First-principles data

GeIrS(100) surface in Pca2_1 by r²SCAN+rVV10 → surface formation energy 0.90 J m⁻²
CaLu2O4 in Fd-3m, ion: Ca, by: vacancy, directions: 3 by r²SCAN (on a learned potential's structures, which DFT didn't relax again where its forces were small, with any size correction from that potential's own relaxations) → E_m (Ca vacancy, 3D) 0.42 eV
diamond (111) terminated with 2/3 H and 1/3 OH under −1.5% strain by DFT-HSE06 → ionisation energy 4.35 eV, E_vac − E_CBM -0.991 eV
Th4Rh6Pd7 in Im-3m by DFT-r2SCAN → total magnetic moment per atom 0.00 μ_B/atom
BaAl4(112) surface in I4/mmm by r²SCAN+rVV10 → surface formation energy 0.91 J m⁻²
RbAl(OH)4 in I-4 by DFT-r2SCAN → total magnetic moment per atom 0.00 μ_B/atom
double perovskite Cs2NaScCl6 in Fm-3m by r²SCAN+rVV10 → STH binding energy 0.80 eV, depth of the hole polaron level 2.47 eV
Ni7Cd2B7 in Pmmn by DFT-r2SCAN → total magnetic moment per atom 0.00 μ_B/atom
Si: the Si(001) surface with 2 Cl and 1 O added, structure d5744c by our DFT code (PBEsol) → E − E_start -0.71 eV
SrAcI5 in P2/m by DFT-HSE06 → calculated lowest direct bandgap 3.20 eV
CaMg2F6 in P-31m, ion: Mn2+ by r²SCAN+U, scaled to measurement → Mn²⁺ emission energy (r2SCAN+U) 2.02 eV
NbMoAs2S4 in P2/m, (001) surface by DFT-r2SCAN → surface formation energy 0.05 J m⁻²
Mg/In co-doped cubic GaN (10^15 cm⁻³ Mg, 10^19 cm⁻³ In) annealed at 1020 °C after growth at 1020 °C, anion share 1 and a hydrogen pressure of 10^0 bar by VASP (PBEsol with hybrid band edges) (remark: hydrogen from H2 or its compound with the anion, whichever gives it the lower chemical potential) → E_A − E_V 0.127 eV
VO(AsO4) in P4/n by DFT-r2SCAN → volume 11.9 Å³ per atom; vs measured: VO(AsO4) (P21/c): volume = 11.92 Å³/atom (298 K, diffraction)
Ba2IrTaO6(110) surface in Fm-3m by DFT-r2SCAN → surface formation energy 1.71 J m⁻²
STF-type SiGeO4 at 375 K and 6 bar by PBE-D3(BJ) → ΔE vs. quartz 17.8 kJ/mol per T